Calculated properties

W3S4Se2, two-dimensional structure | DFT (r2SCAN) (remark: doubtful) | EA 4.08 eV
CdZrO3 (cadmium zirconate) (R3c, #161) | DFT (LDA) | harmonic average of the effective mass of holes over crystal directions 2.259 m0
LiZnN (lithium zinc nitride) (F-43m, #216), (110) surface, t_film = 10.4 Å | RPBE+D3 | calculated energy gap 0.54 eV [expt.: bulk LiZnN (F-43m): band gap = 1.91 eV (at an unstated temperature)]
WMoSe2Te2 (Pm, #6) | r2SCAN+rVV10 | formation energy -0.38 eV atom⁻¹
Nb4SiTe4 (Pbam, #55), two-dimensional structure, N = 2 layers | PBE+D3(BJ) | work function 4.75 eV
GaAlS3 (C2/m), (001) surface, 13.8 Å film | DFT (LDA) | ionization energy 6.50 eV
FeOCl-type titanium nitride bromide | DFT (LDA) | calculated minimum direct band gap 0.453 eV
CuAu-I-type NiMn, (110) surface, t_film = 10.2 Å | DFT-PBE | mean nearest-neighbour distance 2.486 Å | extent of the slab's atomic coordinates along the surface normal 8.289 Å | smallest interatomic separation 2.417 Å
W2Mo2SeS3Te4, sheet | DFT (r2SCAN) (remark: doubtful) | ionization energy 5.83 eV
CsCl-type cesium bromide (Pm-3m, #221), (110) surface, t_film = 6.0 Å | SevenNet-0 (machine-learned potential) | surface formation energy 0.09 J/m²
Ga4As3P (P-43m) | PET-MAD-S 1.6 (machine-learned potential) | Voigt–Reuss–Hill shear modulus 42.43 GPa | isotropic Young's modulus in the Voigt–Reuss–Hill (VRH) scheme 104.7 GPa | alloy formation enthalpy from the F-43m parent compounds GaP and GaAs 7.113 meV per atom | isotropic Poisson ratio (VRH) 0.234 | empirical Vickers hardness estimate 6.407 GPa | longitudinal wave velocity of the polycrystalline aggregate 4.941 km s⁻¹
Ti2Sn2S7Te (Pm, #6), neutral point defect S_Sn (site 2 of 2), 24-atom supercell | PBE+D3(BJ) (remark: doubtful) | DOS near E_F (about ±0.4 eV) 0.164 states/eV per atom